* Ca2Nb2O7 [C2/m]: SevenNet-0 (machine-learned potential) volume 17 Å³ per atom [expt.: Ca2Nb2O7 (Pna21): volume = 12.73 Å³/atom (293 K, diffraction)]
* Pd2In3 [P-3m1], -2.4% biaxial strain in the (0001) plane: HSE03 volume 20 Å³ per atom
* orthorhombic BeHgS<sub>3</sub>Zn [Imm2], (100) in-plane biaxial strain of -1.5%: r2SCAN+D4 volume 19 Å³ per atom
* MgZr3 [P-6m2]: r2SCAN volume 23 Å³ per atom
* CsCl-type AlPd: vdW-DF3-opt2 volume 14 Å³ per atom
* trigonal Hf<sub>3</sub>SSe<sub>5</sub> [P3m1]: rVV10 volume 25 Å³ per atom
* orthorhombic AgCuO<sub>2</sub> [Pmmm]: MACE-MPA-0 (machine-learned potential) volume 13 Å³ per atom [expt.: AgCuO2 (R-3m): volume = 12.39 Å³/atom (diffraction)]
* InVSe2 [P-6m2]: LDA volume 20 Å³ per atom
* tetragonal Al<sub>3</sub>CoNiRu [P4mm]: PBEsol volume 12 Å³ per atom
* Al4Se3SH4 [P1]: r2SCAN+D3(BJ) volume 21 Å³ per atom
* monoclinic As2Se3 [P21/c]: r2SCAN+D3(BJ) volume 26 Å³ per atom [expt.: volume = 25.93 Å³/atom (diffraction)]
* monoclinic CaI<sub>4</sub>Tl<sub>2</sub> [C2/m], P = 3 GPa: PBEsol volume 33 Å³ per atom
* tetragonal GeSi<sub>4</sub> [I-4m2], P = 1.5 GPa: LDA volume 20 Å³ per atom
* orthorhombic Cu<sub>2</sub>Ni [Cmcm]: BEEF-vdW volume 12 Å³ per atom
* CsCl-type AlTi: PET-OMAD-S (machine-learned potential) volume 16 Å³ per atom
* hexagonal B<sub>6</sub>Hf<sub>2</sub>Si [P6/mmm]: r2SCAN volume 10 Å³ per atom
* L12 CrPt<sub>3</sub> [Pm-3m], (001) in-plane biaxial strain of +0.75%: PBEsol volume 14 Å³ per atom [expt.: unstrained CrPt3 (Pm-3m): volume = 14.52 Å³/atom (diffraction)]
* rhombohedral Hg<sub>6</sub>MgTe<sub>7</sub> [R3m], -1.6% [0001] uniaxial strain: PBEsol volume 34 Å³ per atom
* MgPbSn4Se6 [P2/m]: r2SCAN volume 27 Å³ per atom
* wurtzite BP, (0001) in-plane biaxial strain of -1%: PBEsol volume 11 Å³ per atom [expt.: unstrained BP (F-43m): volume = 11.68 Å³/atom (diffraction)]
* tetragonal InTl<sub>2</sub> [I4/mmm]: PBEsol volume 28 Å³ per atom
* orthorhombic IrSi<sub>2</sub>TaZr [F222]: PBEsol volume 16 Å³ per atom
* cubic AgCdCuSc [F-43m]: HSE06 volume 18 Å³ per atom
* AuRhF4 [Cmmm]: r2SCAN+D3(BJ) volume 15 Å³ per atom